DFT results

formula, symmetry, system, experimental value, theory, result
rock-salt NaF, Fm-3m, -, "longitudinal speed of sound = 5.663 km/s (NaCl structure, polycrystal, derived from elastic constants and density, VRH average), transverse speed of sound = 3.323 km/s (NaCl structure, polycrystal, derived from elastic constants and density, VRH average), Debye temperature = 492 K (from elastic constants at 4.2 K)", PBEsol, polycrystalline P-wave velocity 5.750 km/s; transverse wave speed c_T in a polycrystalline solid 3.386 km/s; elastic Debye temperature θ_D 482.8 K
Si4N4SO, "Cm, monoclinic", "neutral vacant N site (site 1 of 2), simulation box of 30 atoms", -, PBE, theoretical maximum bandgap in the neighbourhood of the Fermi energy 1.401 eV